[GGA-PBEsol] Ga2SiSe (space group I-42d) (remark: without LO-TO splitting): highest zone-center phonon = 402 cm-1
[r2SCAN+SOC] TiNb2Ru4Al (space group R3m), R3m order with 25% unlike pairs: density of states within about 0.4 eV of the Fermi level = 0.550 states/eV per atom
[r²SCAN] Hf2GaC (space group R3m), at p = 6 GPa: change in volume = -3.740 %
[HSE] Y3SnN (space group Pm-3m): calculated band gap = 0.00 eV
[GAM] lithium uranate (Li2UO4) (space group Cmmm): volume = 13.7 Å³/atom [experiment: Li2UO4 (Pnma): volume 11.73 Å³/atom (diffraction)]
[r²SCAN] tin diselenide (SnSe2) (space group R-3m): calculated band gap = 0.58 eV [experiment: SnSe2 (phase not stated): band gap 1.0 eV (single crystal, indirect, forbidden transitions, optical absorption)]
[LDA] Cs2NpCl6 (space group Fm-3m): largest spin moment on one atom = 2.984 μB
[revTPSS] Zr4MoN4 (space group I4/m), (001) biaxial strain, ε = +1.5%: density of states within about 0.2 eV of the Fermi level = 0.277 states/eV per atom
[HSE] Ca2LaPO6 (space group P2_1/c): calculated smallest direct gap = 5.668 eV
[HSE] MoCr4In (space group F-43m): Poisson's ratio (Hill average) = 0.313, longitudinal speed of sound in a polycrystal = 6.577 km/s, transverse speed of sound in a polycrystal = 3.430 km/s, elastic Debye temperature = 483.9 K
[SCAN+rVV10] Cu2CrSe4 (space group I-42m): calculated band gap = 0.24 eV
[r²SCAN] ZrNiSi3 (space group Cmmm), at p = 3 GPa: calculated band gap = 0.00 eV